First-principles data

formula	space group	case	theory	result	expt.
cubic NiPdSb	No. 216	Si_Sb, 1 in 8	r2SCAN meta-GGA	unit-cell parameter a 5.857 Å; ⟨d⟩ from the doped site to its 4 NNs 2.405 Å; relative variation of the volume per atom -2.011 %	-
monoclinic AlGaMg3N4	No. 9	Co_Al, 1 in 4	HSE06 hybrid DFT	unit-cell parameter a 10.07 Å; unit-cell parameter b 7.163 Å; lattice constant c 5.539 Å; ⟨d⟩ from the doped site to its 4 NNs 1.976 Å; relative variation of the volume per atom 0.703 %	-
orthorhombic Cu2SrO3	No. 59	H_O (6-fold site), 1 in 24	DFT (PBEsol)	unit-cell parameter a 3.927 Å; unit-cell parameter b 11.34 Å; lattice constant c 3.501 Å; ⟨d⟩ from the doped site to its 2 NNs 1.743 Å; relative variation of the volume per atom -0.114 %	-
tetragonal RhVTa2	No. 131	-	r2SCAN meta-GGA	unit-cell parameter a 5.068 Å; lattice constant c 4.955 Å	-
tetragonal CuTbSb2	No. 129	-	DFT (PBEsol)	unit-cell parameter a 4.281 Å; lattice constant c 9.530 Å; crystallographic density Dx 8.861 g cm⁻³; average nearest-neighbor distance ⟨dNN⟩ 2.857 Å; minimum distance between any two atoms 2.632 Å	a = 4.253, c = 9.879 Å (diffraction)
UO2F2	R-3m	S substituting for O, 1 in 14	rVV10	unit-cell parameter a 4.250 Å; lattice constant c 15.73 Å; average distance from the dopant site to its nearest neighbor 2.285 Å; relative variation of the volume per atom 5.367 %	-
orthorhombic FeY4Ge8	No. 25	-	r2SCAN meta-GGA	unit-cell parameter a 3.951 Å; unit-cell parameter b 4.111 Å; lattice constant c 16.45 Å	-
Co2Ni3Si10	I4/mmm	Ge substituting for Si (site 1 of 3), 5% Ge	r2SCAN meta-GGA	unit-cell parameter a 3.786 Å; lattice constant c 26.75 Å; ⟨d⟩ from the doped site to its 10 NNs 2.553 Å; relative variation of the volume per atom 0.755 %	-